DFT results

CdZnTe2 (R3m) (-4.5% biaxial strain in the (0001) plane) was studied in PBEsol, where its out-of-plane strain normal to (0001) equals 3.349 %. Within PBE, SrZnO2 (P4/mmm) is found to have a bulk elastic modulus of 106 GPa. RhCu3 (Cmmm) was studied in PET-OMat-S (machine-learned potential) (remark: without LO-TO splitting), where its highest Γ-point phonon frequency equals 263 cm-1. AlMoN2 (P-3m1) was studied in revPBE, where its Debye temperature from elastic constants equals 848.4 K. Cd2Zn3S4Se (R3m) (-1.2% biaxial strain in the (0001) plane) was studied in PBEsol, where its out-of-plane strain normal to (0001) equals 0.840 %. Bi3ZnN (Pm-3m) was studied in WC, where its density of electronic states g(E) within roughly 0.2 eV on either side of the Fermi level equals 0.523 states/eV per atom. Within PBEsol, ordered Sr0.5Ca0.5TiO3 (P4/mmm) is found to have a ΔEf of -3.2 eV per atom. Within LDA, zinc-blende cadmium oxide is found to have a volume per atom of 16 Å^3/atom. Experiment gives CdO (Fm-3m) a volume of 12.94 Å³/atom (diffraction). HfTaC2 (P-4m2) (+2% biaxial strain in the (100) plane, other dimensions held) was studied in PBEsol, where its nearest-neighbor distance averaged over all atoms equals 2.120 angstrom, its d_min(Ta–first shell) equals 2.094 angstrom and its maximum first-shell Ta–neighbour separation r_max equals 2.105 angstrom. VAg3 (Pm-3m) was studied in MACE-MPA-0 (machine-learned potential) (remark: without LO-TO splitting), where its highest Γ-point phonon frequency equals 142 cm-1. Within LAK, SnSi11 (R3) (+4.5% biaxial strain in the (0001) plane, other dimensions held) is found to have a theoretical energy gap of 0.9 eV. Within PBE, ZrPtGe (F-43m) is found to have a static dielectric constant of 21. Within PBE, AlN (aluminum nitride) ([11-20] axis strained uniaxially by +1.2%) (remark: without LO-TO splitting) is found to have a highest Γ-point phonon frequency of 704 cm-1. When AlN (F-43m) is measured, the highest zone-centre phonon is 646 cm⁻¹ (film, infrared spectroscopic ellipsometry). Within LDA, SnPbO3 (Amm2) (-3.6% biaxial strain in the (001) plane) is found to have a CBM effective mass of 0.30 m₀. Within PBE+D3(BJ), SnHfSSe3 (P3m1) is found to have a volume per atom of 24 Å^3/atom. PtAg3 (Pm-3m) was studied in PBEsol, where its ΔEf equals 0.0 eV per atom.